Compound	Space group	Case	Functional	Remark	Average volume per atom [Å^3/atom]	experiment
orthorhombic Fe-Pt-Co compound Fe₅Pt₆Co	Cmmm, No. 65	-	r2SCAN meta-GGA	-	13.9	-
Co3Ni	P63/mmc	at 8 GPa	DFT (PBEsol)	-	10.0	-
1T-platinum disulphide	-	-	r²SCAN+D3(BJ)-ATM	-	19.0	volume 18.26 Å³/atom (diffraction)
orthorhombic Ru-Ag-Cu-Ni compound Ru₆Ag₆CuNi₃	Fmm2, No. 42	-	DFT (PBEsol)	-	13.9	-
gamma-indium(II) selenide	R3m, No. 160	ε_biax = -1.2% in the (101̄0) plane	r²SCAN+D3(BJ)	-	29.0	-
trigonal Ga₂Al₄P₅As	P3m1, No. 156	ε_biax = -4.5% in the (0001) plane	HSE06 hybrid DFT	-	19.4	-
rhombohedral GdTlSe₂ (gadolinium thallium selenide)	R3̄m, No. 166	-	MACE-MPA-0 (machine-learned potential)	-	30.3	-
orthorhombic CdCu₂O₃ (cadmium copper oxide)	Pmmn, No. 59	-	r2SCAN meta-GGA	-	11.9	-
trigonal MnHgSSe	P3m1, No. 156	-	DFT (PBEsol)	not the ground state	24.9	-
tetragonal SmNiRuGe₂ (samarium nickel ruthenium germanide)	I4̄m2, No. 119	pressure: 3 GPa	HSE06 hybrid DFT	-	17.4	-
La2Sc4As2S	Cm	-	r2SCAN meta-GGA	-	24.2	-
PtNi3Si2	P-6m2	at 3 GPa	SevenNet-0 (machine-learned potential)	-	12.0	-
triclinic CuInSnTeSe₃	P1, No. 1	-1.2% uniaxial deformation along [010]	DFT (PBEsol)	-	27.1	-
orthorhombic HfPbO₄ (hafnium lead oxide)	Cmmm, No. 65	-	TM	-	13.4	-
orthorhombic Zr-Co-Ni-Zn compound ZrCoNiZn	F222, No. 22	ε_biax = +1.5% in the (110) plane	PET-OMat-S (machine-learned potential)	doubtful: it relaxed to a cell whose proportions differ from the given one's by over 8%	14.1	-
orthorhombic Mg₂TiO₄ (dimagnesium titanate)	Imma, No. 74	-	DFT (PBEsol)	-	10.7	-
rock-salt NaCl	-	-	SevenNet-0 (machine-learned potential)	-	23.0	volume 22.19 Å³/atom (diffraction)
Rh8Ge	I4/mmm	-1.5% biaxial strain in the (110) plane	r2SCAN meta-GGA	-	13.6	-
rhombohedral InGaAl₅P₇ (indium gallium aluminum phosphide)	R3m, No. 160	-	DFT (PBEsol)	-	21.1	-
cubic Ca₂WInO₆ (calcium tungsten indium oxide)	Fm3̄m, No. 225	pressure: 6 GPa	MACE-MPA-0 (machine-learned potential)	-	13.1	-
tetragonal CdHfF₆ (cadmium hafnium fluoride)	P4/mmm, No. 123	-	r2SCAN meta-GGA	-	19.5	-
orthorhombic Sc₃Ge₄ (scandium germanide)	Cmcm, No. 63	-	r2SCAN meta-GGA	-	19.0	-
orthorhombic Mn-Pt-Pd-Ni compound Mn₃Pt₂PdNi₆	Pmm2, No. 25	-	DFT (PBEsol)	-	12.1	-
niobium gallium carbide MAX phase	-	+0.8% uniaxial deformation along [112̄0]	PET-OMat-S (machine-learned potential)	-	14.8	-
Co2NiGa	P4/mmm	-	HSEsol	-	11.6	-
tetragonal La₂PdPtGe₂N₂	P4̄m2, No. 115	-0.8% uniaxial deformation along [110]	PET-OMat-S (machine-learned potential)	-	17.8	-
monoclinic LiC₂S₂	C2/m, No. 12	-	DFT-LDA	-	16.8	-
Ti3Mo5	Imm2	-	DFT (PBEsol)	-	15.3	-
orthorhombic NbW₂Ge₂Si₄	Fmm2, No. 42	-2.25% uniaxial deformation along [010]	DFT (PBEsol)	-	14.0	-
Zr6AlSi	P-6m2	-	DFT (PBEsol)	-	19.7	-
T′-type La-326	-	pressure: 8 GPa	MACE-MPA-0 (machine-learned potential)	-	13.6	La3Ni2O6 (I4/mmm) at ambient pressure: volume 13.83 Å³/atom (298 K, diffraction)
DyPd2Pb	Fm-3m	-	PBEsol+U	-	19.5	-